Simulation summary

Crystal & Symmetry & Case & Theory & Volume [Å³ per atom] & measured \\
\hline
beryllium zinc telluride (BeZnTe₂) & Pmc2₁, no. 26 & - & PBEsol & 25 & - \\
magnesium zinc oxide (MgZnO₂) & Cmmm, no. 65 & external pressure of 1.5 GPa & r2SCAN & 12 & - \\
Nb₃RuCN₂ & Immm, no. 71 & - & HSE03 & 12 & - \\
BaAgZn₂Ga intermetallic & Imm2, no. 44 & external pressure of 3 GPa & vdW-DF2 & 24 & - \\
V₃Nb₃Ir₂ intermetallic & R32, no. 155 & - & r2SCAN & 15 & - \\
Ti₄C₃O & Cmmm, no. 65 & - & PBEsol & 10 & - \\
strontium calcium hafnium oxide (SrCaHf₃O₈) & Cm, no. 8 & - & SevenNet-l3i5 (machine-learned potential) & 15 & - \\
silver nickel tin sulfide (Ag₂NiSnS₄) & Fmm2, no. 42 & - & r2SCAN & 22 & - \\
MgNi₂Al intermetallic & P4/mmm, no. 123 & - & r2SCAN & 13 & - \\
Au₂ZnSiS₄ & Pmn2₁, no. 31 & - & PET-MAD-S 1.6 (machine-learned potential) & 21 & - \\
Li₃VS₃Se & R3m, no. 160 & - & MACE-MPA-0 (machine-learned potential) & 28 & - \\
silver rhodium fluoride (AgRhF₄) & Cmmm, no. 65 & - & SevenNet-l3i5+D3(BJ) (machine-learned potential) & 15 & - \\
beryllium cadmium sulfide (BeCd₂S₃) & P3̄m1, no. 164 & - & BEEF-vdW & 18 & - \\
InAl3Sb4 & Amm2 & - & PBEsol & 30 & - \\
Ir2CuZn & P4mm & -0.75% uniaxial strain along [100] & vdW-DF2 & 15 & - \\
YScCSe & P6₃mc, no. 186 & - & LDA & 17 & - \\
θ-aluminum oxide & C2/m, no. 12 & external pressure of 3 GPa & rigid-ion Morse (force field) & 9 & Al2O3 (C2/m) at ambient pressure: volume 9.37 Å³/atom (diffraction) \\
barium silver gold fluoride (BaAgAuF₆) & C2, no. 5 & - & HSE06 & 19 & - \\
Sc₂SbSe & P6̄m2, no. 187 & - & LDA & 22 & - \\
Sc₆CoNi₃Zn₂ intermetallic & I4mm, no. 107 & - & MACE-MPA-0 (machine-learned potential) & 17 & - \\
scandium bismuth oxide (Sc₂BiO₂) & I4/mmm, no. 139 & - & SevenNet-0 (machine-learned potential) & 18 & - \\
marcasite-type ruthenium dinitride & - & uniaxial strain ∥ [001]: +4.5% & HSE12s & 9 & - \\
sphalerite zinc selenide & - & external pressure of 2 GPa & r2SCAN & 22 & ZnSe (F-43m) at ambient pressure: volume 22.55 Å³/atom (diffraction) \\
Ta₃Ru₄Cu intermetallic & Pmmm, no. 47 & uniaxial strain ∥ [001]: +4.5% & HISS+SOC & 15 & - \\